Simulation summary

compound & symmetry & case & method & average volume per atom [Å3/atom] & measured \\
\hline
AlB2-type hafnium diboride & P6/mmm & -1.5% uniaxial strain along [11-20] & PET-OMAD-S (machine-learned potential) & 10 & unstrained HfB2 (P6/mmm): volume = 9.90 Å³/atom (diffraction) \\